First-principles data

zirconium silicate (ZrSiO4) (space group No. 216), at a pressure of 1.5 GPa
functional: DFT (PBE)
theoretical E_gap: 4.97 eV
experiment: ZrSiO4 (I41/amd) at ambient pressure: band gap = 7.1 eV (estimate from synchrotron-excited luminescence spectra)

TiSnS3Se (space group No. 156), under biaxial strain of +2.4% in the (0001) plane, other dimensions fixed
functional: PBE+D3(BJ)
remark: without LO-TO splitting
maximum zone-center phonon frequency (no LO-TO splitting): 347 cm⁻¹

titanium dioxide(B) (space group No. 12), uniaxially strained by -1% along [010]
functional: DFT (PBE)
theoretical E_gap: 2.77 eV
experiment: TiO2 (TiO2 (B), C2/m): band gap = 3.0 eV (n-type)

LiAuTe (space group No. 63)
functional: PET-OMat-S (machine-learned potential)
remark: doubtful
cell volume per atom: 24.7 Å³/atom

WSSe (space group No. 164), uniaxially strained by +0.75% along [11-20]
functional: CHGNet 0.3.0+D3(BJ) (machine-learned potential)
strain energy: 0.301 meV per atom
longitudinal stress in uniaxial tension (+) or compression (−): 0.705 GPa

cerium oxytelluride (Ce2O2Te) (space group No. 139)
functional: WC
net spin moment: 0.40 μB/atom

YSc2N3 (space group P-3m1), +0.5% biaxial strain in the (0001) plane
functional: DFT (PBEsol)
electronic DOS in a window of about ±0.4 eV centered on the Fermi energy: 0.041 states/eV per atom
strain energy: 0.760 meV per atom
⟨σ∥⟩ (tension positive): 2.157 GPa

CuAsSe2 (space group No. 115)
functional: rSCAN
theoretical E_gap: 0.00 eV

HfZr5N6 (space group P-6m2), +1.5% shear strain between [0001] and [1-100]
functional: DFT (PBEsol)
mean nearest-neighbour (NN) spacing: 2.256 Å
smallest first-neighbour distance of zirconium: 2.256 Å
maximum first-shell Zr–neighbour separation r_max: 2.299 Å

cesium hexabromostannate (Cs2SnBr6) (space group No. 225), using the Cs2SnI6 cell parameters
functional: HSEsol
theoretical minimum direct energy gap: 2.791 eV

WN2 (space group Fd-3m), +4.5% uniaxial strain along [001], other dimensions held
functional: PET-MAD-S 1.6 (machine-learned potential)
strain energy: 19.31 meV per atom
longitudinal stress in uniaxial tension (+) or compression (−): 5.282 GPa

LiCuBi2S6 (space group R3), +2.4% biaxial strain in the (0001) plane
functional: DFT (PBEsol)
electronic DOS in a window of about ±0.2 eV centered on the Fermi energy: 0.680 states/eV per atom
strain energy: 4.730 meV per atom
⟨σ∥⟩ (tension positive): 1.549 GPa

calcium disilicide (CaSi2) (space group No. 62)
functional: PET-MAD-S 1.6 (machine-learned potential)
cell volume per atom: 22.7 Å³/atom
experiment: CaSi2 (P-3m1): volume = 22.25 Å³/atom (diffraction)

SnSi5Ge6 (space group No. 156), under biaxial strain of +3% in the (0001) plane, other dimensions fixed
functional: hybrid DFT (HSE06)
theoretical E_gap: 0.00 eV

Au3AgSb (space group No. 10)
functional: PET-OMat-S (machine-learned potential)
cell volume per atom: 21.4 Å³/atom

MnFe6Ga6 (space group No. 71)
functional: DFT (PBE)
net spin moment: 1.16 μB/atom

LiCd2Al2 (space group No. 129), using the LiZn2Al2 cell parameters
functional: DFT (PBE)
theoretical E_gap: 0.00 eV

NaCl-type cesium bromide
functional: DFT (PBEsol)
⟨ε∞⟩: 2.657
isotropically averaged refractive index n(λ → ∞): 1.630
optical anisotropy Δn (ne − no): 0.000
experiment: CsBr (Pm-3m): electronic permittivity = 2.83; CsBr (cubic, Pm-3m): refractive index = 1.6974 (single crystal, at 589 nm, 298 K)

Sr3AlAs3 (space group No. 64), -4.5% axial strain along [100] at fixed cross-section
functional: DFT (r2SCAN)
electron band mass: 0.49 m_0

CdPbSSe (space group No. 156)
functional: DFT (PBE)
electron band mass: 0.23 m_0

Ba6Cr5O15 (space group R32)
functional: DFT (r2SCAN)
highest spin moment of any atom: 2.690 Bohr magnetons

Ag2GaVTe4 (space group No. 82)
functional: PET-OMat-S (machine-learned potential)
bulk elastic modulus: 41 GPa

KCrSe2 (space group No. 166), (0001) plane strained biaxially by +1%
functional: DFT (PBE)
net spin moment: 0.75 μB/atom
experiment: unstrained KCrSe2 (R-3m): saturation moment per atom = 0.6825 μB (in a saturating field, 2 K, vibrating-sample magnetometry)

β-tin nitride
functional: WC
remark: doubtful: the gap is so narrow that the bands may be crossed or inverted
theoretical E_gap: 0.05 eV
experiment: Sn3N4 (γ, spinel, Fd-3m): band gap = 1.55 eV